{"compound": "dry ice (carbon dioxide)", "method": "HSE06+D3", "theoretical minimum direct band gap [eV]": 8.572}
{"compound": "ScInSeTe2", "space_group": "R-3m", "system": "R-3m order with 0% unlike pairs", "method": "GAM", "remark": "doubtful: it includes the strain energy of another functional's geometry", "enthalpy of formation [eV per atom]": -0.4}
{"compound": "hafnium(IV) silicate", "space_group": "No. 65", "system": "-2.4% equibiaxial strain in (010)", "measured": "unstrained HfSiO4 (amorphous): band gap = 6.0 eV", "method": "LDA", "theoretical band gap [eV]": 1.7}
{"compound": "CaMg2Pt", "space_group": "No. 63", "method": "r2SCAN", "density [g/cm3]": 5.200, "mean distance to the closest neighbouring atom [Å]": 2.809, "lattice parameter a [Å]": 4.266, "b [Å]": 10.55, "lattice parameter c [Å]": 8.054, "mean distance between the platinum site and the 9 closest atoms [Å]": 2.848}
{"compound": "BaCd2P2", "space_group": "No. 164", "system": "-3% equibiaxial strain in (11-20)", "measured": "unstrained BaCd2P2 (P-3m1): band gap = 1.46 eV (powder, photoluminescence)", "method": "WC", "theoretical band gap [eV]": 0.5}
{"compound": "C16H4Cl4N4", "space_group": "No. 2", "system": "-0.5% equibiaxial strain in (010)", "measured": "unstrained C16H4Cl4N4 (P-1): volume = 12.89 Å³/atom (296 K, diffraction)", "method": "r2SCAN+D3(BJ)-ATM", "V/N [Å3/atom]": 13}
{"compound": "La2Y2In2O", "space_group": "No. 139", "method": "r2SCAN", "V/N [Å3/atom]": 27}
{"compound": "β-brass (CuZn)", "space_group": "Pm-3m", "system": "+0.75% biaxial strain in the (111) plane", "method": "PET-OMAD-S (machine-learned potential)", "remark": "without LO-TO splitting", "highest phonon wavenumber at q = 0 (without LO–TO splitting) [cm⁻¹]": 207}